HSE06@PBE run on GaAlN₂ in P3m1, (112̄0) facet, 7.9 Å film finished: theoretical energy band gap = 3.4 eV
PBE run on Pb2SSe in R-3m, (11-20) surface, 8.6 Å film finished: theoretical energy band gap = 1.3 eV; vs measured: bulk PbS0.5Se0.5 (alloy, Fm-3m): band gap = 0.33 eV (300 K)
PBEsol run on ScRuGe in P6̄2m, (101̄0) facet, 5.9 Å film finished: theoretical energy band gap = 0.0 eV
PBEsol run on Ca₂ZrHfO₆ in Fm3̄m finished: theoretical energy band gap = 3.4 eV